With HSE12, we obtain for the point defect F_O (next to 1 Al and 1 Si) in Al3Ca3O14SbSi2 [P321, No. 150] (1 in 42) a computed widest gap in the density of states around E_F of 3.605 eV, a computed E_LUMO − E_HOMO of 1.871 eV, a total spin magnetic moment of the cell of 1 μ_B and a max. atomic spin moment m_s of 0.384 μ_B.
Calculations on the point defect Si_C (next to 3 Ta and 3 V) in C3Ta2TiV [R3m, No. 160] (1 in 12) with PBEsol (remark: doubtful: the average over energy may be far from the value at the Fermi level itself, and can even change the other way) yield a DOS near E_F (about ±0.4 eV) of 0.561 states/eV per atom.
Calculations on a (100)-oriented Au2InSb surface [Pmmn, No. 59] (8.8 Å film) with PBEsol yield a surface energy per unit area of 0.75 J m-2.
Calculations on the point defect Pd_Ni^0 (site 1 of 3) in Al2Hf2Ni3Pd [P-4m2, No. 115] (32-atom cell, from the pure elements) with PBEsol yield a formation enthalpy of -0.16 eV.
With PBEsol, we obtain for the point defect Ga_Fe in Cu3FeSe4 [P-43m, No. 215] (1 in 4) a DOS near E_F (about ±0.4 eV) of 0.476 states/eV per atom, a spin polarisation near the Fermi level of 42.53 %, a total spin magnetic moment of the cell of 7.015 μ_B and a max. atomic spin moment m_s of 2.404 μ_B.
Calculations on a (100)-oriented GaNSr surface [P4/nmm, No. 129] (5.7 Å film) with mBEEF yield a computed band gap E_g of 0.44 eV.
With r2SCAN+D3(BJ)-ATM, we obtain for the point defect Cd_Ag in AgCN4H4 [P-1, No. 2] (1 in 4) a total spin magnetic moment of the cell of 1 μ_B and a max. atomic spin moment m_s of 0.161 μ_B.
With WC, we obtain for a (110)-oriented Al2Co2Ni3 surface [C2/m, No. 12] (9.8 Å film) a net spin moment of 0.43 μB/atom.
In the lab, undoped Pb3O4 (red lead, P42/mbc) shows a band gap of 2.14 eV. With DD-r2SCANH, we obtain for the point defect As_Pb (site 1 of 2) in Pb3O4 (red lead) [Pbam, No. 55] (1 in 12) (remark: doubtful: a missing or small moment may come from starting with too little spin, or none) a computed widest gap in the density of states around E_F of 0.717 eV, a computed E_LUMO − E_HOMO of 0.000 eV, a total spin magnetic moment of the cell of 0.000 μ_B and a max. atomic spin moment m_s of 0.000 μ_B.
With PET-OMAD-S (machine-learned potential), we obtain for ordered Ta2Ga0.5Al0.5C [P-6m2, No. 187] a heat of formation of -0.58 eV/atom.
With TASK, we obtain for ordered Cd0.8Hg0.2Se0.2Te0.8 [I-4, No. 82] a harmonic average of the effective mass of holes over crystal directions of 0.240 m₀.
With r²SCAN, we obtain for the point defect Li_i^0 in Li2MgO4Ru [P2/m, No. 10] (32-atom cell) a computed widest gap in the density of states around E_F of 0.615 eV and a computed E_LUMO − E_HOMO of 0.348 eV.
Calculations on a (10-10)-oriented GaO3V surface [P6_3/mmc, No. 194] (10.9 Å film) with HSE06 yield a max. atomic spin moment m_s of 1.701 μ_B.
Calculations on a neutral In vacancy (4-fold site) in In4SnO8 [C2/m] (26-atom cell) with PBEsol yield a computed widest gap in the density of states around E_F of 0.868 eV and a computed E_LUMO − E_HOMO of 0.100 eV.
Calculations on Sb4Sn3 [P-43m, No. 215] with HSE06 yield a computed E_LUMO − E_HOMO of 0.196 eV.
With TM, we obtain for the point defect Br_S (site 2 of 2) in Sc2S3 (scandium(III) sulfide) [Fddd, No. 70] (1 in 24) (remark: doubtful: it includes the strain energy of another functional's geometry) an energy of substitution of 0.26 eV.
In the lab, undoped CaMoO4 (I41/a) shows a band gap of 3.87 eV (powder, optical band gap). Calculations on Zr substituting for Ca in scheelite-type CaMoO4 [I41/a] (1 in 4) with DD-PBE0 yield a computed widest gap in the density of states around E_F of 2.675 eV, a computed E_LUMO − E_HOMO of 2.040 eV and a total spin magnetic moment of the cell of 2 μ_B.
With HSE06+D3(BJ), we obtain for a sheet of GeP [P-3m1] (2 layers) an electron affinity χ of 4.31 eV.
With MS-PBEl, we obtain for P substituting for C (site 2 of 2) in Ta4AlC3 [P63/mmc] (4.17% P) a DOS near E_F (about ±0.4 eV) of 0.315 states/eV per atom.
Calculations on the point defect Sb_Cd in ordered Mg0.5Cd0.25Zn0.25Se [P3m1, No. 156] (1 in 4) with LDA (remark: doubtful: the moment doesn't fit the electron count, so bands are partly filled on this k-mesh) yield a total spin magnetic moment of the cell of 0.653 μ_B and a max. atomic spin moment m_s of 0.456 μ_B.
With SevenNet-0 (machine-learned potential), we obtain for BrCClN2Sr2 [Cm, No. 8] a heat of formation of -1.59 eV/atom.
Calculations on Co4FeNi4 [I4/mmm, No. 139] with PET-OMat-S (machine-learned potential) yield a V/N of 10.9 Å³/atom.
With HISS, we obtain for Cd substituting for Ga in Sr2RuGa6 [P-3] (1 in 18) a DOS near E_F (about ±0.4 eV) of 0.327 states/eV per atom.
Calculations on the point defect V_Li^0 in ordered K0.5Na0.5LiS [P4mm, No. 99] (24-atom cell, from the pure elements) with MACE-MPA-0 (machine-learned potential) yield a formation enthalpy of 2.45 eV.
With r2SCAN+rVV10, we obtain for a 2D sheet of BiBr6Rh [C2, No. 5] (3 layers) a computed min. direct gap of 1.727 eV.
Calculations on a (110)-oriented Al5NiPt2Ru2 surface [P4/mmm, No. 123] (4.3 Å film) with r²SCAN yield an average nearest-neighbour interatomic distance of 2.507 Å, a film thickness measured between the outermost atomic centers of 2.216 Å and a shortest interatomic contact of 2.459 Å.
Calculations on HfZr2TiS8 [P-3m1] with r2SCAN+D3(BJ) yield a computed widest gap in the density of states around E_F of 0.656 eV and a computed E_LUMO − E_HOMO of 0.656 eV.
Calculations on AgCd2F12KLa2 [P-6, No. 174] with PET-MAD-S 1.6 (machine-learned potential) yield a heat of formation of -3.29 eV/atom.
Calculations on the point defect V_Al^0 (next to 6 Al and 8 Ru) in Al6Cu2IrRu3 [P4/mmm, No. 123] (48-atom cell, from the pure elements) with PBEsol yield a formation enthalpy of 4.75 eV.
With SCAN, we obtain for C3Nb2Zr2 [C2/m, No. 12] a DOS near E_F (about ±0.4 eV) of 0.301 states/eV per atom.
With PBEsol, we obtain for Sr3CaIrO6 [R-3c] a max. atomic spin moment m_s of 0.480 μ_B.
Calculations on a (110)-oriented Al3Co2Pd surface [P4/mmm, No. 123] (4.0 Å film) with r²SCAN yield a net spin moment of 0.41 μB/atom.